formula	symmetry	system	method	result	experimental value
Sb2Se3	Fdd2	electrons	HSE06 + spin-orbit coupling	maximum PF/τ at 300 K with a Seebeck coefficient of at least 100 μV/K in magnitude 3.3 ×10¹⁰ W/(m K² s); maximum PF/τ at 600 K with a Seebeck coefficient of at least 100 μV/K in magnitude 32 ×10¹⁰ W/(m K² s)	-
Sc₄In₂O₉	P3̄c1	at 600 K	r2SCAN	a-axis κ_ph within one 100 nm crystallite 3.4 W m-1 K-1; κ_L along b in a single 100 nm grain 3.4 W m-1 K-1; single-grain lattice thermal conductivity κ_l (c axis, 100 nm grain) 3.3 W m-1 K-1	-
K₂SnAs₂S₆	P3̄	at 600 K	r²SCAN+rVV10	phonon frequency at which cumulative κ_lat reaches 50% of the total 37 cm-1; phonon frequency at which cumulative κ_lat reaches 90% of the total 112 cm-1	-
CsFeF₃	C2/c	-	r²SCAN+U	volume per atom 16.3 Å³ per atom	CsFeF3 (P63/mmc): volume 16.31 Å³/atom (diffraction)